Simulation summary

When BaMgGaSn2 (I-4m2) is calculated with PET-OMAD-S (machine-learned potential), the formation energy is -0.4 eV per atom.

When a Sn-on-Sb substitution (site 3 of 3) in AlGa6AsSb6 (Imm2) (1/12 substitution) is calculated with GGA-PBEsol, the substitution energy is 0.7 eV.

When Ru2Y4Mg3 (P2/m) is calculated with AM05, the DOS within ~0.2 eV of E_F is 0.797 states/eV per atom.

When Al3InP2Sb2 (11-20) (R3m) (10.5 Å thick layer) is calculated with HSE06 hybrid DFT, the computed minimum direct energy gap is 1.630 eV.

We ran BEEF-vdW on Ga3AlPt12 (P-42m) and found that its DOS within ~0.4 eV of E_F is 0.548 states/eV per atom.

When the (101) surface of TiW4 (I4/m) (8.6 Å film) is calculated with r²SCAN+SOC, the DOS within ~0.2 eV of E_F is 0.803 states/eV per atom.

We ran PET-OMat-S (machine-learned potential) on Ga8Cu3Pd2 (010) (Cmmm) (6.1 Å thick layer) and found that its surface formation energy is 0.9 J/m^2.

When Mo4Zr4CN7 (Pm) is calculated with HLE17, the DOS within ~0.4 eV of E_F is 0.441 states/eV per atom.

When the (100) surface of Ca3Ag2 (P4/mbm) (4.0 Å film) is calculated with HSE06 hybrid DFT (remark: doubtful: it includes the strain energy of another functional's geometry), the surface formation energy is 0.7 J/m^2.

We ran GGA-PBEsol on a thin (101)-oriented layer of Cu2V (film thickness ~10 Å, {331}-oriented with respect to the parent cubic axes, Au in place of the outermost Cu) and found that its DOS within ~0.2 eV of E_F is 0.940 states/eV per atom, its spin polarization near the Fermi level is -0.04 % and its maximum local spin moment is 0.433 Bohr magnetons.

We ran r2SCAN meta-GGA on HfNiAs2 (001) (Pnma) (6.5 Å thick layer) and found that its DOS within ~0.2 eV of E_F is 0.562 states/eV per atom.

When the (111) surface of Mn2Rh6B (Fm-3m) (4.5 Å film) is calculated with PBEsol+DMFT, the largest local d moment surviving at long times in the paramagnet is 4.150 Bohr magnetons and the largest instantaneous d-electron local moment is 4.232 Bohr magnetons.

We ran HSE06 hybrid DFT on BiRuPb2O6 (P21/c) (remark: not the ground state) and found that its total magnetic moment per atom is 0.3 μ_B/atom.

We ran GGA-PBEsol on RhIr3Hf4As4 (P-43m) and found that its formation energy is -0.9 eV per atom.

When ZrTiSn2S8 (P2/m) is calculated with vdW-DF (remark: doubtful: the average over energy may be far from the value at the Fermi level itself, and can even change the other way), the DOS within ~0.4 eV of E_F is 0.182 states/eV per atom.

When NiYO3 (001) (Pnma) (7.7 Å thick layer) is calculated with GGA-PBEsol, the maximum local spin moment is 0.828 Bohr magnetons.

We ran r2SCAN meta-GGA on Al5CoRh4 (P4/mmm) and found that its average volume per atom is 13 Å^3/atom.

When SrLi2Se2 (P-3m1) is calculated with TPSS (remark: doubtful: it includes the strain energy of another functional's geometry), the formation energy is -1.7 eV per atom.

We ran N12 on AlCdSbS (11-20) (R3m) (4.3 Å thick layer) and found that its computed minimum direct energy gap is 2.374 eV.

When Fe4EuCaSi4 (Cmmm) is calculated with HSE06 hybrid DFT, the DOS within ~0.4 eV of E_F is 0.353 states/eV per atom, the spin polarization near the Fermi level is 10.79 % and the maximum local spin moment is 6.864 Bohr magnetons.

We ran HSE06 hybrid DFT on Sn2Zn2Cu4SeS7 (Cm) (intermediate pair configuration) and found that its cell parameter a is 12.76 Å, its b-axis length is 15.39 Å, its c-axis length is 9.267 Å and its shortest Se–Se distance is 4.125 Å.

When the (110) surface of LiGaO2 (I-42d) (7.9 Å film) is calculated with HSE06 hybrid DFT, the avg. NN distance r_NN is 1.824 Å, the extent of the slab's atomic coordinates along the surface normal is 6.460 Å and the closest atom–atom distance is 1.722 Å.

When Ag4Sr (100) (I4/mmm) (6.4 Å thick layer) is calculated with DFT-LDA, the computed band gap is 0.0 eV.

When a neutral Ag-site vacancy (5-fold site) in SnIn4Ag3Sr2 (P-4m2) (simulation box of 30 atoms) is calculated with HSE06 hybrid DFT, the DOS within ~0.4 eV of E_F is 0.374 states/eV per atom.

We ran OFR2 on Lu substituting for Sc in Sc3Ir2Ga3 (P31m) (1 in 9) (remark: doubtful: it includes the strain energy of another functional's geometry) and found that its substitution energy is 0.1 eV.

When PtRh3 (100) (I4/mmm) (9.5 Å thick layer) is calculated with HSE06 hybrid DFT, the computed band gap is 0.0 eV.

We ran PET-OMAD-S (machine-learned potential) on Ga2AlPt3Zr3 (Amm2) and found that its θ_D from the mean sound velocity is 295.0 K.

In the lab, undoped BaO (Fm-3m) shows a band gap of 3.95 eV. We ran HSE06 hybrid DFT on a Gd-on-Ba substitution in NiAs-type BaO (1/18 substitution) and found that its computed largest energy gap near the Fermi level is 3.734 eV and its computed occupied-unoccupied gap is 0.000 eV.

When Al4P2AsSb (11-20) (P3m1) (4.0 Å thick layer) is calculated with r2SCAN meta-GGA, the computed minimum direct energy gap is 2.360 eV.

We ran PET-OMAD-S (machine-learned potential) on an Al-on-Si substitution in SnMg2SiN4 (I-42m) (1/5 substitution) and found that its substitution energy is 1.3 eV.

In experiments on bulk Se0.5Te0.5 (alloy, P3121), the optical gap is 0.75 eV (approximate, nominal composition, optical absorption). When TeSe (001) (P212121) (11.0 Å thick layer) is calculated with r2SCAN meta-GGA, the computed band gap is 0.0 eV.

We ran PET-MAD-S 1.6 (machine-learned potential) on InAu3Sb2 (I4/mmm) and found that its single-crystal elastic constant C11 is 88.36 GPa, its single-crystal elastic constant C12 is 85.58 GPa, its single-crystal elastic constant C13 is 47.20 GPa, its single-crystal elastic constant C33 is 58.91 GPa and its single-crystal elastic constant C44 is -2.47 GPa.